| formula | symmetry | system | functional | atomic volume [A^3/atom] | lab value |
|---|---|---|---|---|---|
| Ti2C | #164 | - | GGA-PBEsol | 12.9 | - |
| MnPt2Se6 | #12 | collinear AFM, moments changing sign from one (001) plane to the next | r2SCAN+rVV10 | 22.4 | - |
| Gd3Pt2AuIn3 | #189 | - | PBEsol+U | 21.9 | - |
| Mn3MoO6 | #148 | - | r2SCAN+rVV10 | 11.4 | - |
| akermanite Ca2MgSi2O7 | - | - | r2SCAN meta-GGA | 12.7 | volume = 12.81 Å³/atom (diffraction) |
| Ba2Zn2GeSn | #187 | uniaxial strain ε = -1.5% along [0001] | GGA-PBEsol | 28.5 | - |
| MgIr2O6 | #65 | - | MACE-MPA-0 (machine-learned potential) | 11.1 | - |
| CaAuGa6 | #123 | at p = 20 GPa | GGA-PBEsol | 16.1 | - |
| BaSbAs | P21/m | - | r2SCAN meta-GGA | 32.8 | - |
| AuVO3 | #148 | - | SCAN | 12.0 | - |
| Cd5Cu | #47 | - | GGA-PBEsol | 19.2 | - |
| C6H11Cl3O2 | #14 | at p = 1 GPa | rVV10 | 9.4 | C6H11Cl3O2 (P21/c) at ambient pressure: volume = 10.45 Å³/atom (223 K, diffraction) |
| ordered Cd0.125Zn0.875Se | #156 | - | MACE-MPA-0 (machine-learned potential) | 24.5 | - |
| Na2CuSbS4 | #121 | - | r2SCAN meta-GGA | 24.3 | - |
| AgCu3Au3In | #187 | at p = 6 GPa | GGA-PBEsol | 14.9 | - |
| 8H-ZnS | #186 | (11-20) plane strained biaxially by +2.4% | MACE-MPA-0 (machine-learned potential) | 20.8 | unstrained ZnS (8-layer polytype, P63mc): volume = 19.71 Å³/atom (diffraction) |
| Mo2Co3Si | P63/mmc | - | HSE06 hybrid DFT | 11.7 | - |
| CuZnP2O7 | #15 | - | r2SCAN meta-GGA | 10.8 | - |
| Nb4RhCu | #65 | - | DFT-LDA | 15.8 | - |
| Sc7Ge2Te2 | #44 | uniaxial strain ε = +1.5% along [001] | PET-MAD-S 1.6 (machine-learned potential) | 22.5 | - |
| BaV4O6 | #123 | - | SevenNet-l3i5 (machine-learned potential) | 12.2 | - |
| B2 CoAl | Pm-3m | - | GGA-PBEsol | 11.2 | - |
| FeZn6 | #225 | (111) plane strained biaxially by +2% | GGA-PBEsol | 14.5 | - |
| TiO2-II | Pbcn | - | MACE-MPA-0 (machine-learned potential) | 10.6 | TiO2 (P42/mnm): volume = 10.41 Å³/atom (diffraction) |